Computed values

Task: estimate the DFT (PBEsol) result for ordered Sn0.1Si0.4Ge0.5 [R3m, No. 160].
Answer: volume 22.6 Å³ per atom

Q: What does r2SCAN meta-GGA give for PtCuAl4 [Cmmm, No. 65] (9 GPa)?
A: The volume is 15.7 Å³ per atom.

Q: What does PET-OMat-S (machine-learned potential) give for ordered ZnS0.5Te0.5 [P3m1, No. 156]?
A: The volume is 24.8 Å³ per atom.

Task: estimate the PBE+D3(BJ) result for Sn4S5Se3 [Pm].
Answer: volume 23.7 Å³ per atom

Task: estimate the DFT (PBE) result for ZrSi2O6 [C222, No. 21] (3 GPa).
Answer: volume 16.9 Å³ per atom

In the lab, ZnTe (F-43m) shows a volume of 28.22 Å³/atom (diffraction).
Task: estimate the CHGNet 0.3.0 (machine-learned potential) result for ZnTe [R3m, No. 160].
Answer: volume 29.7 Å³ per atom

Q: What does PET-OMAD-S+D3(BJ) (machine-learned potential) give for MoSTe [R3m] (+3% biaxial strain in the (0001) plane)?
A: The volume is 19.9 Å³ per atom.

Q: What does DFT (PBEsol) give for In5Ga2SbAs6 [R3m, No. 160]?
A: The volume is 27.5 Å³ per atom.